Crystal & Symmetry & System & experimental value & Functional & Calculated energy gap [eV] \\
\hline
SnZnO$_2$ & P4/nmm, #129 & - & - & rev-vdW-DF2 & 1.32 \\
AlB3N4 & P-6m2 & at 1.5 GPa & - & optB86b-vdW & 2.14 \\
2H-CuGaO2 & P63/mmc & - & CuGaO2 (delafossite): optical gap = 3.6 eV (direct absorption edge) & HSEsol & 2.62 \\
ZnTe (zinc telluride) & - & +2.4% biaxial strain in the (001) plane, other dimensions held & unstrained ZnTe (F-43m): band gap = 2.39 eV (2 K) & PBE0@PBE & 2.58 \\
S & P3121 & - & S (Fddd): band gap = 2.5 eV & DFT (LDA) & 1.69 \\
Cr$_2$PAs & P$\bar{6}$m2, #187 & at 1.5 GPa & - & DFT-PBE & 0.00 \\
ZnGeAl & P4mm, #99 & on the lattice of ZnLiAl & - & DFT-PBEsol & 0.00 \\
Ge$_2$SeS & Pmc2$_1$, #26 & - & Ge2SeS (alloy, Pnma): band gap = 1.38 eV (polarised absorption and photoreflectance) & DFT-PBEsol & 0.47 \\
TiSn$_3$O$_8$ & Cmmm, #65 & - & - & RPBE & 1.77 \\
BN (boron nitride) & - & freestanding sheet & - & r2SCAN+D4 & 5.23 \\
W$_2$MoVS$_8$ & Pmm2, #25 & -1% biaxial strain in the (010) plane & - & GFN1-xTB (tight binding) & 0.00 \\
Ca2LaNbO6 & P4/mmm & - & - & BLYP & 0.00 \\
R8 elemental silicon & - & -1% uniaxial strain along [0001] & unstrained Si (phase not stated): band gap = 1.12 eV (298 K, indirect, bulk) & DFT-PBE & 0.00 \\
Ga$_2$GeSiO$_7$ & Cm, #8 & on the lattice of In2GeSiO7 & - & HSE06@PBE & 2.88 \\
Cs$_2$Nb$_2$I$_3$Br$_3$ & Amm2, #38 & +0.5% biaxial strain in the (001) plane & - & HSE06@PBE & 1.44 \\
zinc-blende GaAs & F-43m & - & band gap = 1.4 eV (cubic, 298 K) & WC & 0.35 \\
Bi$_2$OTeCl$_2$ & P$\bar{4}$m2, #115 & - & - & DFT-PBEsol & 0.30 \\
NbTaMo$_2$ & Fm$\bar{3}$m, #225 & - & - & DFT (LDA) & 0.00 \\
TaGe & P6$_3$/mmc, #194 & at 4 GPa, started as wurtzite & - & DFT (LDA) & 0.00 \\
Ga2AlP3 & Cm & - & - & PBE0@PBE & 2.84 \\
SnPtSe4 & - & sheet, +2.4% biaxial strain in its plane & - & DFT-PBEsol & 0.93 \\
SiGe & Pmma, #51 & - & Si0.5Ge0.5 (alloy, amorphous): optical gap = 1.45 eV (film, hydrogenated a-Si,Ge:H, about 50 at.% Ge, glow discharge, Tauc plot) & HSEsol & 0.89 \\
Re$_2$Se$_3$Te & P3m1, #156 & - & - & rSCAN & 0.00 \\
RbAu (rubidium auride) & Pm$\bar{3}$m, #221 & -1.5% biaxial strain in the (001) plane & - & PBE0 & 0.81 \\